First-principles data

monoclinic Sb2SSeTe in P21/m by revM06 -> computed bandgap 1.66 eV
YbNi4Cd in F-43m, -3% biaxial strain in the (111) plane, other dimensions held by HISS -> computed bandgap 0.00 eV
cubic sodium gallium hydride in F-43m by DFT-PBEsol -> hole conductivity effective mass (directional harmonic mean) 0.705 m₀, G_H 9.20 GPa, VRH Young's modulus 22.80 GPa, stiffness matrix element C11 24.95 GPa, stiffness matrix element C12 9.40 GPa
CaTe in P63/mmc by vdW-DF3-opt1 -> V/N 31.6 A^3/atom; vs measured: CaTe (Fm-3m): volume = 31.93 Å³/atom (diffraction)
BaIr2As2 in I4/mmm by DFT-PBEsol -> V/N 20.8 A^3/atom
hexagonal ZrPtAl in P-62m by DFT-HSE06 -> D(E) averaged from about 0.2 eV below to about 0.2 eV above E_F 0.198 states/eV per atom
monoclinic ordered SnS0.4Te0.6 in C2/m, at the lattice parameters of Ge5S2Te3 by DFT-r2SCAN -> avg. NN distance r_NN 2.902 Å, average distance from the Sn site to its first coordination shell 2.959 Å
trigonal InB2N3 in P3m1 by DFT-PBEsol -> stiffness matrix element C44 97.40 GPa, ν (Hill average) 0.290, polycrystalline longitudinal sound velocity 8.170 km/s, transverse elastic wave velocity in the polycrystal 4.445 km/s, Debye temperature from elastic wave velocities 719.0 K
monoclinic Rb2TeBr4I2 in C2/m by DFT (LDA) -> computed bandgap 1.63 eV
B1 tantalum carbide, under uniaxial strain of -1.5% in the [111] direction by N12 -> D(E) averaged from about 0.2 eV below to about 0.2 eV above E_F 0.301 states/eV per atom, mean carrier speed at the Fermi energy 9.692 10⁵ m/s, E(ε) − E(0) 3.454 meV/atom, uniaxial stress (+ tensile, − compressive) -6.870 GPa
HfWTi2Si4 in Pm by HISS+SOC -> D(E) averaged from about 0.2 eV below to about 0.2 eV above E_F 0.346 states/eV per atom
tetragonal indium arsenate in I41/a by DFT-r2SCAN -> electron effective mass 0.23 m₀
trigonal ordered NbW0.5Mo0.5C2 in P3m1 by DFT-PBEsol -> V/N 10.7 A^3/atom
tetragonal CaPtNiSi2 in I-4m2 by DFT-PBEsol -> stiffness matrix element C33 211.1 GPa, stiffness matrix element C44 67.31 GPa, ν (Hill average) 0.326, polycrystalline longitudinal sound velocity 5.097 km/s, transverse elastic wave velocity in the polycrystal 2.592 km/s, Debye temperature from elastic wave velocities 342.9 K
monoclinic Sc3Tl2InS6 in C2/m by DFT-HSE06 -> computed lowest direct band-gap energy E_dir 1.908 eV, hole conductivity effective mass (directional harmonic mean) 0.308 m₀
cubic PdSnSb in F-43m by DFT-r2SCAN -> computed bandgap 0.00 eV
tetragonal sodium aluminate in I-42d by DFT-r2SCAN -> V/N 12.1 A^3/atom
orthorhombic VPd2 in Immm, under uniaxial strain of -2.4% in the [001] direction by DFT-r2SCAN -> unit cell dimension a 2.714 Å, cell parameter along the b axis 3.839 Å, lattice parameter c 8.064 Å, crystallographic density D_x 10.43 g/cm^3, avg. NN distance r_NN 2.667 Å, shortest V–neighbor distance in the first coordination shell 2.699 Å; vs measured: VPd2 (Immm): a = 2.75, b = 3.751, c = 8.25 Å (diffraction, on the paper's own axes)
orthorhombic HfTa3Pd2Sb6 in Fmm2 by r2SCAN+SOC -> D(E) averaged from about 0.4 eV below to about 0.4 eV above E_F 0.551 states/eV per atom, enthalpy of mixing ΔH_mix from the P-4m2 end members Ta2PdSb3 and Hf2PdSb3 7.117 meV/atom
rhombohedral NaScAg2Cl6 in R3 by PET-OMAD-S (machine-learned potential) -> compression modulus 33 GPa
TaW2MoP4 in Amm2 by HSE12s -> V/N 14.5 A^3/atom
cubic NiRh3Al8 in Pm-3m by DFT-r2SCAN (remark: without LO-TO splitting) -> highest Γ-point phonon frequency 342 cm^-1
monoclinic BiSb3S4Te2 in Cm by rVV10 (remark: doubtful) -> hole conductivity effective mass (directional harmonic mean) 0.487 m₀
tetragonal B5N4P in I-4 by DFT-PBEsol -> compression modulus 310 GPa